DFT results

1. rhombohedral BeLiSb (space group R3m, #160): r²SCAN+rVV10 formation energy -0.33 eV per atom
2. tetragonal ordered BeTe₀.₆Se₀.₄ (space group I-4m2, #119): r²SCAN formation energy -0.62 eV per atom
3. rhombohedral PtSe₂ (space group R-3m, #166): HSE06+D3 formation energy -0.36 eV per atom
4. AgInSnSe4 (space group I-4): r²SCAN+rVV10 formation energy -0.46 eV per atom
5. MoO3 (space group Pbcn): HSE formation energy -1.88 eV per atom; vs measured: MoO3 (molybdite, Pnma): formation enthalpy = -745.2 kJ/mol (298 K)
6. Y2Bi3Te (space group P4mm): r²SCAN formation energy -0.85 eV per atom
7. As2Te2O9 (space group R-3c): r²SCAN formation energy -1.14 eV per atom
8. rhombohedral Bi₆PoO₁₂ (space group R-3, #148): r²SCAN formation energy -1.18 eV per atom
9. cubic Ni₄Ca₃LiH₁₂ (space group Im-3m, #229): r²SCAN formation energy -0.47 eV per atom
10. HgZnSnTe4 (space group I-4): r²SCAN+rVV10 formation energy -0.27 eV per atom
11. Mg3CdTe4 (space group P-43m): r²SCAN+rVV10 formation energy -0.90 eV per atom
12. cubic ordered Ta₀.₅Nb₀.₅V₂ (space group F-43m, #216): r²SCAN formation energy -0.09 eV per atom
13. Zn2Pt2SnO8 (space group Pnnm): r²SCAN formation energy -1.21 eV per atom
14. tetragonal Ga₃Ni₄Sc₁₃ (space group P4₂/nmc, #137): r²SCAN formation energy -0.40 eV per atom
15. tetragonal Mo₂IrO₆ (space group P4₂/mnm, #136): SCAN formation energy -1.72 eV per atom
16. rhombohedral Sb₂Te₅ (space group R-3m, #166): vdW-DF-cx formation energy 0.00 eV per atom
17. CsAu5Ga8 (space group P4/mmm): r²SCAN+rVV10 formation energy -0.21 eV per atom
18. rhombohedral Al₂B₅ (space group R-3m, #166): r²SCAN formation energy 0.31 eV per atom
19. monoclinic ZrPbTl₃Te₄I (space group C2/c, #15): r²SCAN+rVV10 formation energy -0.62 eV per atom
20. hexagonal CrGa₂Cu₃O₆ (space group P6₃/mcm, #193): r²SCAN+U formation energy -1.65 eV per atom
21. orthorhombic Pb₂Cs₂O₃ (space group Pnna, #52): HSE formation energy -1.19 eV per atom
22. tetragonal Al₂La₂SrO₇ (space group I4mm, #107): HSE formation energy -3.33 eV per atom
23. Hf3Mn (space group Cmcm): r²SCAN formation energy 0.01 eV per atom
24. orthorhombic GaHfSb (space group Fdd2, #43): r²SCAN+rVV10 formation energy -0.45 eV per atom
25. uzonite (As₄S₅): HSE06+D3 formation energy -0.13 eV per atom
26. trigonal V₂CH₂ (space group P-3m1, #164): GGA-PBEsol formation energy -0.49 eV per atom
27. trigonal Bi₂Pb (space group P-3m1, #164): r²SCAN+rVV10 formation energy 0.07 eV per atom
28. Nb5VBi (space group P4/nmm): r²SCAN formation energy 0.02 eV per atom
29. orthorhombic ordered Hf₀.₅Ti₀.₅O₂ (space group Pca2₁, #29): r²SCAN formation energy -3.55 eV per atom; vs measured: HfTiO4 (orthorhombic alpha-PbO2 type, disordered, Pbcn): formation enthalpy = -2034 kJ/mol (powder, 298 K, oxide-melt solution calorimetry with tabulated oxide enthalpies)
30. Mn5Ti3Ge2O20 (space group P2/c): r²SCAN+U formation energy -2.26 eV per atom
31. monoclinic Sr₂Te₇O₁₆ (space group C2, #5): HSE formation energy -1.33 eV per atom
32. monoclinic TiIn₂S₅ (space group C2/m, #12): r²SCAN+rVV10 formation energy -0.98 eV per atom